Calculated properties

According to PBE, CsCl-type CuY (remark: without LO-TO splitting) has a highest-frequency Γ mode without LO–TO splitting of 134 1/cm. According to optB88-vdW, SnGeSSe (space group R3m) ((0001) biaxial strain, ε$_{∥}$ = +3%, ε$_{⊥}$ = 0) has an E$_{strain}$ of 14.73 meV atom⁻¹ and a mean in-plane stress σ$_{∥}$ (positive = tensile) of 3.080 GPa. Experimentally, unstrained B (R-3m) has a volume of 7.32 Å³/atom (diffraction). According to PET-OMat-S (machine-learned potential), alpha-B ((0001) in-plane biaxial strain of -1%) has a V/N of 7.1 A^3/atom. According to LDA, CsCl-type SiRu (space group Pm-3m) has a ν$_{VRH}$ of 0.315, a longitudinal acoustic velocity (polycrystalline average) of 7.125 km/s, a transverse elastic wave velocity in the polycrystal of 3.704 km/s and a Debye temperature from elastic constants of 536.6 K. According to PBE, GaAl$_{2}$N$_{3}$ (space group P3m1) ((0001) in-plane biaxial strain of -2%) has a V/N of 10.7 A^3/atom. According to r²SCAN+rVV10, Al$_{2}$NP (space group R3m) (remark: without LO-TO splitting) has a highest-frequency Γ mode without LO–TO splitting of 664 1/cm. At the GW (G0W0 from PBE) level, MgS (space group Fm-3m) (on the lattice of MgSe) shows a calculated minimum direct energy gap of 4.029 eV. According to PBE, InSn$_{3}$ (space group I4/mmm) (remark: doubtful: it includes the strain energy of another functional's geometry) has an E$_{form}$ of 0.05 eV/atom. At the WC level, cubic Laves phase LaAl2 (space group Fd-3m) shows a density of electronic states g(E) within roughly 0.2 eV on either side of the Fermi level of 0.642 states/eV per atom. According to GW (G0W0 from PBE), antifluorite Na$_{2}$Te (under 6 GPa) has a calculated band gap E$_{g}$ of 4.21 eV. In the lab, Y2O3 (Ia-3) shows a shear modulus of 67 GPa and a Young's modulus of 170 GPa (ceramic). According to PBEsol, A-type Y2O3 (space group P-3m1) has a modulus of rigidity (Hill average) of 51.42 GPa, a Young's modulus (Voigt–Reuss–Hill average) of 138.6 GPa, an elastic stiffness coefficient c$_{11}$ of 259.1 GPa, an elastic stiffness coefficient c$_{12}$ of 149.4 GPa and an elastic stiffness coefficient c$_{13}$ of 101.3 GPa. Experimentally, YAs (Fm-3m) has a volume of 24.21 Å³/atom (diffraction). According to optB86b-vdW, B1 YAs has a V/N of 24.3 A^3/atom. As measured, unstrained ZnSiAs2 (chalcopyrite, I-42d) has a band gap of 1.7 eV (298 K). According to LDA, chalcopyrite ZnSiAs2 (space group I-42d) (on the lattice of ZnGeAs2) has a calculated band gap E$_{g}$ of 0.84 eV. At the PBEsol level, Mo2AsP (space group P-6m2) (on the lattice of Ta2AsP) shows an average nearest-neighbor distance of 2.532 Å and a ⟨d⟩ from the Mo site to its 6 NNs of 2.561 Å. When unstrained PbTe (cubic, Fm-3m) is measured, the bulk modulus is 41 GPa (293 K, polycrystal average from single-crystal data). According to rev-vdW-DF2, PbTe (space group Fm$\bar{3}$m) (in the BaTe lattice) has a K$_{0}$ of 14 GPa. According to PBEsol, antifluorite Na$_{2}$Se (space group Fm$\bar{3}$m) (remark: doubtful) has a mean κ$_{lat}$ (T = 300 K) of 4.513 W m⁻¹ K⁻¹ and an average lattice thermal conductivity of the isotopically pure crystal at 300 K of 4.564 W m⁻¹ K⁻¹.